crystal & space group & system & functional & remark & result & experiment \\
\hline
tetragonal KLaTi$_2$O$_6$ & I-42m, No. 121 & - & DFT (PBEsol) & doubtful & effective mass of electrons 1.05 m_e & - \\
L10 NiPt & P4/mmm & (110) surface, 11.5 Å film & DFT-LDA & doubtful: it includes the strain energy of another functional's geometry & E$_{surf}$ 2.9 J/m² & - \\
monoclinic YNbO$_4$(001) slab & P2/c, No. 13 & slab thickness = 10.5 Å & PBE0@PBE & - & ionization potential (IP) 8.8 eV & - \\
cubic Ta$_3$TiC$_4$ & Pm-3m, No. 221 & substitutional boron on the carbon site (B$_\text{C}$) (next to 6 Ta), sublattice concentration 1/16 & DFT (PBEsol) & - & mean density of states in a window of roughly ±0.4 eV centred on E$_F$ 0.300 states/eV per atom & - \\
tetragonal Ba$_2$TaZrO$_6$ & P4/mmm, No. 123 & neutral oxygen vacancy (V$_\text{O}$) (next to 2 Zr), 30-atom supercell, referenced to the pure elements & optB88-vdW & doubtful: it includes the strain energy of another functional's geometry & defect formation energy 7.0 eV & - \\
rhombohedral Fe$_2$Co & R32, No. 155 & neutral iron-on-cobalt antisite (Fe$_\text{Co}$), calculated in a cell of 24 atoms & DFT (PBE) & - & mean density of states in a window of roughly ±0.4 eV centred on E$_F$ 1.492 states/eV per atom & - \\
C15 NbCr2 & Fd-3m & neutral Nb-on-Cr antisite, 24-atom cell & DFT (PBEsol) & - & mean outward relaxation of the nearest neighbours around the defect 0.078 Å; largest host-atom relaxation distance 0.078 Å & - \\
tetragonal SnGeSi$_{14}$ & P-42m, No. 111 & substitutional gallium on the silicon site (Ga$_\text{Si}$) (site 1 of 5), sublattice concentration 1/28 & DFT-LDA & doubtful: it includes the strain energy of another functional's geometry & substitutional energy 0.5 eV & - \\
Zr2TiN3 & P-3m1 & Hf substituting for Ti, 1 in 4 & DFT (PBEsol) & - & a-axis length 3.164 Å; lattice parameter c 7.734 Å; doped-site bond distance d$_{avg}$, averaged over the 6 nearest neighbours 2.202 Å; ΔV$_{atom}$/V$_{atom}$ 1.669 % & - \\
delafossite AgAlO$_2$(11-20) slab & R-3m, No. 166 & slab thickness = 5.8 Å & HSE06@PBE & - & computed band gap 2.8 eV & bulk AgAlO2 (3-layer polytype, R-3m): band gap 3.2 eV (powder, diffuse reflectance) \\
monoclinic Sn$_2$Si$_3$Ge$_5$ & Cm, No. 8 & neutral silicon vacancy (V$_\text{Si}$) (site 1 of 2), 30-atom supercell, referenced to the pure elements & AM05 & doubtful: it includes the strain energy of another functional's geometry & defect formation energy 2.1 eV & - \\
rhombohedral Al4C3 & R-3m & (11-20) surface, 5.0 Å film & DFT (PBEsol) & - & ionization potential (IP) 4.7 eV & - \\
monoclinic Ti$_3$CN$_2$(100) slab & P2$_1$/m, No. 11 & slab thickness = 15.7 Å & DFT-LDA & - & mean density of states in a window of roughly ±0.2 eV centred on E$_F$ 0.416 states/eV per atom & - \\
rhombohedral BaTiO3 & R3m & La substituting for Ba, 25% La & WC & doubtful & total spin magnetic moment of the cell 0.002 Bohr magnetons; largest local spin magnetic moment μ$_{spin}$ 0.001 Bohr magnetons & - \\
AlAs(110) slab & - & slab thickness = 6.1 Å & DFT (PBE) & - & average nearest-neighbour interatomic distance 2.467 Å; film thickness t from the outermost nuclear positions 4.503 Å; minimum nearest-neighbour distance 2.451 Å & - \\
HfPdBi & I4mm & (110) surface, 7.2 Å film & r2SCAN+SOC & - & computed band gap 0.0 eV & - \\